- Pb2SeTe (space group P3m1): HSE06 hybrid DFT calculated minimum direct energy gap 1.308 eV; vs expt.: PbSe0.5Te0.5 (alloy, Fm-3m): band gap 0.3 eV (300 K, optical gap)
- lanthanum lead tin oxide La2PbSnO6 (space group R-3): DFT (PBE) conduction-band effective mass 0.98 m₀
- ScInGa2O6 (space group R3), +3% biaxial strain in the (0001) plane, other dimensions held: DFT (PBE) conduction-band effective mass 0.25 m₀
- ZrTiGe2S8 (space group Immm): MACE-MPA-0 (machine-learned potential) mean atomic volume 20.6 Å³ per atom
- tin silicide SnSi7 (space group P-4m2): GFN1-xTB (tight binding) C44 45.29 GPa, ν (Hill average) 0.294, empirical Vickers hardness estimate 5.881 GPa, v_L (polycrystal) 6.858 km/s, isotropic aggregate V_S 3.703 km/s, elastic Debye temperature θ_D 432.4 K
- zinc silicon nitride (ZnSiN2) (space group R3m): vdW-DF-C09 C13 94.54 GPa, C33 366.7 GPa, C44 76.87 GPa
- NiAs-type NbS (space group P63/mmc): PET-OMAD-S (machine-learned potential) (remark: doubtful: it relaxed to a cell whose proportions differ from the given one's by over 8%) C44 66.54 GPa, ν (Hill average) 0.315, v_L (polycrystal) 6.442 km/s, isotropic aggregate V_S 3.347 km/s, elastic Debye temperature θ_D 447.9 K
- cesium yttrium silver fluoride Cs2YAgF6 (space group Fm-3m): HSE06@PBE calculated energy gap 5.36 eV
- sodium lithium sulfide Na3LiS4 (space group P-3m1), -1.2% biaxial strain in the (0001) plane: DFT (PBEsol) elastic strain energy 1.654 meV/atom, mean in-plane stress σ_∥ (positive = tensile) -1.040 GPa
- sodium strontium osmium sulfide NaSr2OsS6 (space group Fm-3m): DFT-LDA density of states within about 0.2 eV of the Fermi energy 0.881 states/eV per atom
- sodium gold sulfide NaAuS2 (space group I4_1/amd): DFT (PBEsol) E_f -0.40 eV/atom
- klockmannite CuSe (space group P63/mmc): DFT-LDA density of states within about 0.4 eV of the Fermi energy 0.338 states/eV per atom
- titanium iridium palladium silicide TiIrPd2Si4 (space group Pm), +2% biaxial strain in the (001) plane: DFT (PBEsol) density of states within about 0.2 eV of the Fermi energy 0.305 states/eV per atom, elastic strain energy 8.953 meV/atom, mean in-plane stress σ_∥ (positive = tensile) 4.929 GPa
- Ga7BP8 (space group Pm), on the lattice of Ga7BAs8: GFN1-xTB (tight binding) (remark: without LO-TO splitting) highest-frequency Γ mode without LO–TO splitting 450 1/cm
- indium gallium aluminum nitride InGaAlN3 (space group P3m1), +2.4% uniaxial strain along [0001]: DFT (PBEsol) a 3.250 Å, cell length c 16.46 Å, mass per unit volume 5.595 g cm⁻³, average nearest-neighbour interatomic distance 1.978 Å, minimum first-shell distance around N 1.889 Å, d_max from N to its first coordination shell 2.202 Å
- HAlO2 (space group Pa-3), +2.4% uniaxial strain along [001]: SCAN mean atomic volume 6.8 Å³ per atom; vs expt.: unstrained HAlO2 (Pnma): volume 7.38 Å³/atom (diffraction)
- ruthenium cobalt nickel silicide RuCo2NiSi8 (space group R3m), -1% uniaxial strain along [0001]: DFT (PBE) a 3.820 Å, cell length c 38.28 Å, mass per unit volume 5.173 g cm⁻³, average nearest-neighbour interatomic distance 2.312 Å, minimum first-shell distance around Co 2.251 Å, d_max from Co to its first coordination shell 2.347 Å
- zirconium tungsten germanide Zr2WGe6 (space group C222), +4.5% shear strain between [100] and [010]: PET-OMat-S (machine-learned potential) elastic strain energy 9.522 meV/atom, τ 3.903 GPa
- In4PAs2Sb (space group Pmm2): GFN1-xTB (tight binding) mean atomic volume 29.0 Å³ per atom
- alpha-quartz-type FePO4 (space group P3121): revTPSS (remark: not the ground state) magnetization M 0.83 μB per atom
- magnesium zinc oxide MgZn5O6 (space group P3m1): rigid-ion Morse (force field) C44 42.14 GPa, ν (Hill average) 0.381, v_L (polycrystal) 6.070 km/s, isotropic aggregate V_S 2.666 km/s, elastic Debye temperature θ_D 394.7 K
- AlInGa6Sb6As2 (space group Imm2), -2.4% uniaxial strain along [010], other dimensions held: r2SCAN meta-GGA average nearest-neighbour interatomic distance 2.572 Å, minimum first-shell distance around Sb 2.607 Å, d_max from Sb to its first coordination shell 2.716 Å
- α-NaMnO2 (space group C2/m): DFT (PBEsol) mass per unit volume 4.240 g cm⁻³, average nearest-neighbour interatomic distance 2.023 Å, a 5.701 Å, b-axis lattice constant 2.842 Å, cell length c 5.795 Å, conventional unit-cell parameter β 113.5 °; vs expt.: a = 5.672, b = 2.856, c = 5.807 Å (powder X-ray diffraction, on the paper's own axes); NaMnO2 (β, Pmmn): density 4.2 g/cm³
- Zr2CO (space group Imma): SevenNet-0 (machine-learned potential) mean atomic volume 12.7 Å³ per atom